Calculated properties

tetragonal Ni3Pd in P4/mmm, no. 123 by DFT-r2SCAN -> magnetic moment 0.6 μB/atom [experimental value: Ni0.75Pd0.25 (alloy, Fm-3m): saturation moment per atom 0.59 μB]
orthorhombic Cu3Ge by DFT-r2SCAN -> magnetic moment 0.0 μB/atom
tetragonal Li3Zn4AsS8 in P-4, no. 81 by DFT-r2SCAN -> magnetic moment 0.0 μB/atom
rhombohedral Ba8W3Re2O24 in R-3m, no. 166 by DFT-r2SCAN -> magnetic moment 0.0 μB/atom
tetragonal ZnCN2 in I-4m2, no. 119 by DFT-r2SCAN -> magnetic moment 0.0 μB/atom
vaterite-type ErBO3 in C2/c, no. 15 by DFT-r2SCAN (remark: 4f moments left out) -> magnetic moment 0.0 μB/atom
rhombohedral CaGe(BO3)2 in R-3c, no. 167 by DFT-r2SCAN -> magnetic moment 0.0 μB/atom
trigonal MnAg3In2 in P-3m1, no. 164 by DFT-r2SCAN -> magnetic moment 0.0 μB/atom
hexagonal Y2ZnSe4 in P6_3mc, no. 186 by r2SCAN+rVV10 -> magnetic moment 0.0 μB/atom
AcScS3 in Pnma by r2SCAN+rVV10 -> magnetic moment 0.0 μB/atom
Mn6Ge in C2/m by DFT-r2SCAN -> magnetic moment 0.0 μB/atom
tetragonal AgInHfS4 in P4_122, no. 91 by r2SCAN+rVV10 -> magnetic moment 0.0 μB/atom
La2Pd8Si3As2 in Cmce by DFT-r2SCAN -> magnetic moment 0.0 μB/atom
orthorhombic Hf3Ge2As4 in Pnma, no. 62 by r2SCAN+rVV10 -> magnetic moment 0.0 μB/atom
orthorhombic In2AlP3 in Cmc2_1, no. 36 by DFT-HSE06 -> magnetic moment 0.0 μB/atom
orthorhombic RbZrTi4NbSi10As2 in Imm2, no. 44 by DFT-r2SCAN -> magnetic moment 0.0 μB/atom
Sr4Sb6O19 in Pn-3 by DFT-r2SCAN -> magnetic moment 0.0 μB/atom
orthorhombic HfTi2Au6 in Immm, no. 71 by DFT-r2SCAN -> magnetic moment 0.0 μB/atom
KTl3Cr2V2F12 in P-4m2 by DFT-r2SCAN -> magnetic moment 0.0 μB/atom
PtTe3 in P-3m1 by r2SCAN+rVV10 -> magnetic moment 0.0 μB/atom
hexagonal CoNiP in P-62m, no. 189 by DFT-r2SCAN -> magnetic moment 0.0 μB/atom
rhombohedral BaLa2O4 in R-3m, no. 166 by r2SCAN+U -> magnetic moment 0.0 μB/atom
Al9O14 in C2/m by DFT-r2SCAN (remark: the magnetic order is undecided) -> magnetic moment 0.0 μB/atom
monoclinic Ti2TaAuHgC2 in P2/m, no. 10 by DFT-PBEsol -> magnetic moment 0.0 μB/atom